crystal; space group; case; method; remark; result; observed
GaInAsSb; P3m1; -; SevenNet-l3i5 (machine-learned potential); -; "shear modulus (Hill average) 19.42 GPa; Young's modulus (Hill average) 50.51 GPa; elastic constant C11 68.03 GPa; elastic constant C12 27.70 GPa; elastic constant C13 28.42 GPa; elastic constant C33 74.57 GPa"; -
ZrVS₂Se₂; Pm; -1% [001] uniaxial strain; LDA; -; net moment 0.12 μB/atom; -
AlAs; -; -; GLLB-SC; -; hole mass (harmonic mean over directions) 0.286 m_e; -
Ga₃PSb₂; Imm2; ε_biax = -3.6% in the (010) plane, all other strains zero; MACE-MPA-0 (machine-learned potential); -; "energy relative to the unstrained cell 30.98 meV/atom; mean in-plane stress, positive in tension -5.726 GPa"; -
Li₇Ag₂N₃; R-3m; -; GW (G0W0@PBE); -; theoretical smallest direct gap 1.516 eV; -
In₅GaAs₆; P31m; -; PET-OMAD-S (machine-learned potential); -; "shear modulus (Hill average) 25.48 GPa; Young's modulus (Hill average) 66.09 GPa; elastic constant C11 90.18 GPa; elastic constant C12 41.54 GPa; elastic constant C13 29.69 GPa; elastic constant C33 105.8 GPa"; -
cubic AlLaO₃; -; +2% [110] uniaxial strain; GGA-PBEsol; doubtful; hole mass (harmonic mean over directions) 0.917 m_e; -
FeSi2; P6/mmm; -; GGA-PBE; doubtful; volume 12.2 Å³/atom; FeSi2 (P4/mmm): volume = 12.47 Å³/atom (diffraction)
HgSnS₂; -; free-standing 2D crystal; GGA-PBE; -; energy of formation -0.17 eV/atom; -
Sn₃S₂Te₃Se; -; free-standing 2D crystal; rSCAN; doubtful; electron affinity 5.38 eV; -
AlW₃; Fm-3m; -; GGA-PBE; -; volume 15.8 Å³/atom; -
Mg4HfSiO8; C2/m; at 4 GPa; r²SCAN; -; mean electron mass 0.47 m_e; -
ilmenite MgTiO₃; -; -; r²SCAN; doubtful; mean electron mass 3.88 m_e; -
InAlN₂; Pna2₁; -1% [010] uniaxial strain; r²SCAN; -; "longest distance from N to its first shell of neighbours 1.902 Å; mean transverse strain 0.283 %"; -
ScLuTa₂O₈; P2; uniaxial [001] strain of +3%, laterally clamped; GGA-PBEsol; doubtful; mean electron mass 2.48 m_e; -
Au; -; -; GGA-PBEsol; -; "density 18.92 g/cm³; mean distance to the nearest neighbour 2.902 Å; lattice constant a 4.104 Å; mean distance from the Au site to its 12 nearest neighbours 2.902 Å"; density = 19.3 g/cm³ (native gold), a = 4.08 Å (fcc)